Compound; Space group; Case; lab value; Method; Remark; Result
InGaAlAs3; P3m1; -3% uniaxial strain along [0001]; -; PBEsol on HSE06 bands + spin-orbit coupling; -; "electron mobility at 300 K (mean over directions) 3351 cm²/(V s); electron mobility at 300 K (along the stress) 2056 cm²/(V s); electron mobility at 300 K (across the stress, on average) 3999 cm²/(V s)"
half-Heusler HfPdSn; F-43m; at 0.5 GPa; -; PBEsol on HSE06 bands + spin-orbit coupling; -; "electron mobility at 300 K (mean over directions) 230.2 cm²/(V s); hole mobility at 300 K (mean over directions) 116.1 cm²/(V s)"
InGaSSe; P3m1; -1.5% biaxial strain in the (0001) plane; -; PBEsol on HSE06 bands + spin-orbit coupling; -; "electron mobility at 300 K (mean over directions) 533.0 cm²/(V s); electron mobility at 300 K (in the strained plane, on average) 502.3 cm²/(V s); electron mobility at 300 K (normal to the strained plane) 594.5 cm²/(V s); hole mobility at 300 K (mean over directions) 65.78 cm²/(V s); hole mobility at 300 K (in the strained plane, on average) 22.16 cm²/(V s); hole mobility at 300 K (normal to the strained plane) 153.0 cm²/(V s)"
MgZrN2; R-3m; -1% (0001) biaxial strain; -; PBEsol on HSE06 bands + spin-orbit coupling; -; "electron mobility at 300 K (mean over directions) 296.4 cm²/(V s); electron mobility at 300 K (in the strained plane, on average) 304.1 cm²/(V s); electron mobility at 300 K (normal to the strained plane) 281.0 cm²/(V s); hole mobility at 300 K (mean over directions) 93.95 cm²/(V s); hole mobility at 300 K (in the strained plane, on average) 114.2 cm²/(V s); hole mobility at 300 K (normal to the strained plane) 53.34 cm²/(V s)"
AlBP2; P3m1; +1% axial strain in the [11-20] direction; -; PBEsol on HSE06 bands + spin-orbit coupling; -; "electron mobility at 300 K (mean over directions) 844.9 cm²/(V s); electron mobility at 300 K (along the stress) 1068 cm²/(V s); hole mobility at 300 K (mean over directions) 392.8 cm²/(V s); hole mobility at 300 K (along the stress) 259.0 cm²/(V s); hole mobility at 300 K (across the stress, on average) 459.8 cm²/(V s)"
InAlSb2; P-4m2; -; "Al0.5In0.5Sb (alloy, F-43m): hole mobility 80 cm²/(V s) (298 K); In0.5Al0.5Sb (alloy, F-43m): hole mobility 80 cm²/(V s) (298 K, p-type)"; PBEsol on HSE06 bands + spin-orbit coupling; -; "electron mobility at 300 K (mean over directions) 7057 cm²/(V s); electron mobility at 300 K (in the basal plane) 7011 cm²/(V s); electron mobility at 300 K (along c) 7149 cm²/(V s); hole mobility at 300 K (mean over directions) 605.4 cm²/(V s); hole mobility at 300 K (in the basal plane) 663.4 cm²/(V s); hole mobility at 300 K (along c) 489.4 cm²/(V s)"
Si5C3; I-42m; -; -; PBEsol on HSE06 bands + spin-orbit coupling; doubtful; "electron mobility at 300 K (mean over directions) 2702 cm²/(V s); electron mobility at 300 K (in the basal plane) 3283 cm²/(V s); electron mobility at 300 K (along c) 1539 cm²/(V s); electron mobility at 300 K (along the stress) 1539 cm²/(V s); electron mobility at 300 K (across the stress, on average) 3283 cm²/(V s); hole mobility at 300 K (mean over directions) 233.1 cm²/(V s)"
delafossite AgGaO2; R-3m; -3% (0001) biaxial strain; -; PBEsol on HSE06 bands + spin-orbit coupling; -; "electron mobility at 300 K (mean over directions) 212.9 cm²/(V s); electron mobility at 300 K (in the strained plane, on average) 150.7 cm²/(V s); electron mobility at 300 K (normal to the strained plane) 337.2 cm²/(V s); hole mobility at 300 K (mean over directions) 42.33 cm²/(V s); hole mobility at 300 K (in the strained plane, on average) 41.71 cm²/(V s); hole mobility at 300 K (normal to the strained plane) 43.57 cm²/(V s)"
InAl2P2N; I-4m2; -; -; PBEsol on HSE06 bands + spin-orbit coupling; -; "electron mobility at 300 K (mean over directions) 1675 cm²/(V s); electron mobility at 300 K (in the basal plane) 1393 cm²/(V s); electron mobility at 300 K (along c) 2239 cm²/(V s); hole mobility at 300 K (mean over directions) 117.2 cm²/(V s); hole mobility at 300 K (in the basal plane) 141.8 cm²/(V s); hole mobility at 300 K (along c) 68.02 cm²/(V s)"
BeZnO2; I-42d; -; -; PBEsol on HSE06 bands + spin-orbit coupling; -; "electron mobility at 300 K (mean over directions) 179.4 cm²/(V s); electron mobility at 300 K (in the basal plane) 191.4 cm²/(V s); electron mobility at 300 K (along c) 155.4 cm²/(V s); electron mobility at 300 K (in the strained plane, on average) 173.4 cm²/(V s); electron mobility at 300 K (normal to the strained plane) 191.4 cm²/(V s)"
BeCN2; I-4m2; -; -; PBEsol on HSE06 bands + spin-orbit coupling; -; "electron mobility at 300 K (mean over directions) 110.0 cm²/(V s); electron mobility at 300 K (in the basal plane) 48.61 cm²/(V s); electron mobility at 300 K (along c) 232.6 cm²/(V s); electron mobility at 300 K (in the strained plane, on average) 48.61 cm²/(V s); electron mobility at 300 K (normal to the strained plane) 232.6 cm²/(V s); hole mobility at 300 K (mean over directions) 121.0 cm²/(V s)"
BaSrTe2; P4/mmm; -; -; PBEsol on HSE06 bands + spin-orbit coupling; -; "electron mobility at 300 K (mean over directions) 52.40 cm²/(V s); electron mobility at 300 K (in the basal plane) 54.79 cm²/(V s); electron mobility at 300 K (along c) 47.62 cm²/(V s); electron mobility at 300 K (along the stress) 47.62 cm²/(V s); electron mobility at 300 K (across the stress, on average) 54.79 cm²/(V s)"
Ga3AlN4; P3m1; -; Al0.25Ga0.75N (alloy, amorphous): electron mobility 63.1 cm²/(V s) (film, 4.6e+10 carriers per cm³, Hall mobility, undoped, pulsed laser deposited); PBEsol on HSE06 bands + spin-orbit coupling; -; "electron mobility at 300 K (mean over directions) 1310 cm²/(V s); electron mobility at 300 K (in the basal plane) 1367 cm²/(V s); electron mobility at 300 K (along c) 1195 cm²/(V s); electron mobility at 300 K (in the strained plane, on average) 1367 cm²/(V s); electron mobility at 300 K (normal to the strained plane) 1195 cm²/(V s); hole mobility at 300 K (mean over directions) 42.68 cm²/(V s)"
ScIn2AlN4; Cmmm; -2% axial strain in the [001] direction; -; PBEsol on HSE06 bands + spin-orbit coupling; -; "electron mobility at 300 K (mean over directions) 727.6 cm²/(V s); electron mobility at 300 K (along the stress) 757.6 cm²/(V s); electron mobility at 300 K (across the stress, on average) 712.5 cm²/(V s); hole mobility at 300 K (mean over directions) 98.08 cm²/(V s); hole mobility at 300 K (along the stress) 172.4 cm²/(V s); hole mobility at 300 K (across the stress, on average) 60.93 cm²/(V s)"
AlBN2; Pmc21; +1% (001) biaxial strain; -; PBEsol on HSE06 bands + spin-orbit coupling; -; "electron mobility at 300 K (mean over directions) 88.83 cm²/(V s); electron mobility at 300 K (in the strained plane, on average) 118.0 cm²/(V s); electron mobility at 300 K (normal to the strained plane) 30.58 cm²/(V s); hole mobility at 300 K (mean over directions) 45.46 cm²/(V s); hole mobility at 300 K (in the strained plane, on average) 57.66 cm²/(V s); hole mobility at 300 K (normal to the strained plane) 21.05 cm²/(V s)"
InS; R-3m; -; "InS (Pnnm): electron mobility 50 cm²/(V s) (single crystal, 295 K, Hall mobility, Hall effect); InS (orthorhombic, Pnnm): electron mobility 50 cm²/(V s)"; PBEsol on HSE06 bands + spin-orbit coupling; doubtful; "electron mobility at 300 K (mean over directions) 572.2 cm²/(V s); electron mobility at 300 K (in the basal plane) 511.9 cm²/(V s); electron mobility at 300 K (along c) 692.9 cm²/(V s); electron mobility at 300 K (in the strained plane, on average) 511.9 cm²/(V s); electron mobility at 300 K (normal to the strained plane) 692.9 cm²/(V s); hole mobility at 300 K (mean over directions) 74.05 cm²/(V s)"